DFT results

GGA-PBEsol gives rhombohedral Ag3Ca4Rh (space group R-3m, no. 166) a lowest optical phonon at the zone centre (negative if imaginary) of 52.13 cm⁻¹.

GGA-PBEsol predicts that orthorhombic CoFe2 (space group Cmcm, no. 63) has a magnetic moment of 2.25 μB per atom.

OFR2 predicts that rhombohedral Al2AuZn3 (space group R-3m, no. 166) (with the lattice vectors of Mg2AuZn3) has a density of states within about 0.2 eV of the Fermi level of 0.381 states/eV per atom.

SG4 predicts that rhombohedral MoNbS2Se2 (space group R3m, no. 160) has a density of states within about 0.2 eV of the Fermi level of 0.469 states/eV per atom.

GGA-PBEsol gives tetragonal In2Mg (space group I4/mmm, no. 139) (+4.5% uniaxial deformation along [110]) a density of states within about 0.2 eV of the Fermi level of 0.433 states/eV per atom, a mean Fermi velocity of 11.38 10⁵ m/s and a uniaxial stress, positive in tension of 0.828 GPa.

PET-OMat-S (machine-learned potential) gives monoclinic CrFe4Ni3 (space group C2, no. 5) a bulk modulus of 126 GPa.

LDA predicts that Cs4Au2AsP (space group Amm2) (-0.8% uniaxial strain along [100]) has a calculated smallest direct gap of 0.791 eV.

HSE gives orthorhombic CdSnAs2 (cadmium tin diarsenide) (space group Ama2, no. 40) ((001)-plane biaxial strain: -1.5%) (remark: doubtful) a calculated smallest direct gap of 0.339 eV. Experiment gives unstrained CdSnAs2 (chalcopyrite, I-42d) a band gap of 0.26 eV.

PET-MAD-S 1.6 (machine-learned potential) predicts that BeZn3TeS3 (space group Imm2) (Cm order with 42% unlike pairs) has a volume of 20.3 Å³ per atom.

HSE06+D3 predicts that rhombohedral BiSe3Sn (space group R-3, no. 148) ((0001)-plane biaxial strain: +1.6%) has a calculated band gap of 0.52 eV.

r²SCAN gives rhombohedral AlInO3 (space group R3c, no. 161) a calculated smallest direct gap of 3.138 eV.

G0W0+BSE gives monoclinic GeF4 (tetrafluorogermane) (space group C2/c, no. 15) a binding energy of the lowest direct exciton of 3.512 eV, an energy of the lowest bright exciton of 7.836 eV and a refractive index at 589 nm with excitons of 1.386.

GGA-PBEsol gives InAlB2Sb4 (space group I-42m) an elastic constant C44 of 44.12 GPa, a Poisson's ratio (Hill average) of 0.275, a Vickers hardness (empirical estimate) of 5.338 GPa, a longitudinal speed of sound in a polycrystal of 4.532 km/s, a transverse speed of sound in a polycrystal of 2.524 km/s and an elastic Debye temperature of 288.8 K.

N12 gives PbSb2O6-type manganese(II) antimonate a largest spin moment on one atom of 4.474 μB. Experimentally, MnSb2O6 (P321) has an ordered moment of 4.12 μB (for Mn, 6 K, neutron powder diffraction).

r²SCAN gives orthorhombic CuAlS2 (copper aluminium disulphide) (space group Pmn21, no. 31) (remark: doubtful: two programs disagree under PBEsol) a refractive index at 193 nm of 2.951 and an extinction coefficient at 193 nm of 1.458. In experiments on CuAlS2 (chalcopyrite, I-42d), the refractive index is 2.4.

GGA-PBEsol predicts that tetragonal As2BaNi2 (space group I4/mmm, no. 139) has a volume of 19.3 Å³ per atom.

HSE06+D3(BJ) predicts that triclinic C18H14O2S2 (space group P-1, no. 2) has a calculated band gap of 1.34 eV.

r²SCAN predicts that rhombohedral Cr4Mo2Nb (space group R-3m, no. 166) has a density of states within about 0.2 eV of the Fermi level of 0.595 states/eV per atom.

OFR2 gives Ni2In-type calcium dihydride (space group P63/mmc, no. 194) (unrelaxed symmetry: Cmcm) an onset of strong absorption (10 per μm) of 2.769 eV, a reflectance at 589 nm of 17.97 %, a refractive index at 589 nm of 2.472, an extinction coefficient at 589 nm of 0.000, a refractive index at 193 nm of 1.140 and an extinction coefficient at 193 nm of 1.572.

HSE gives trigonal Cr2GaInO8 (space group P-3m1, no. 164) (remark: doubtful) an electron effective mass of 1.71 electron masses.

GGA-PBEsol gives rhombohedral Al8As5PSb2 (space group R3m, no. 160) ((11-20)-plane biaxial strain: +0.5%) a calculated band gap of 0.33 eV.

r²SCAN gives tetragonal Al5RhZr (space group P4/mmm, no. 123) (-2.4% biaxial (100) strain at constant perpendicular cell length) a mean distance to the nearest neighbour of 2.562 Å, a shortest distance from Al to its first shell of neighbours of 2.444 Å and a longest distance from Al to its first shell of neighbours of 2.916 Å.

HSE12s gives tetragonal CoRu3Si5W (space group P4mm, no. 99) a calculated band gap of 0.00 eV.

GGA-PBEsol gives tetragonal CuK5O2Pt (space group P4/mmm, no. 123) a volume of 28.3 Å³ per atom.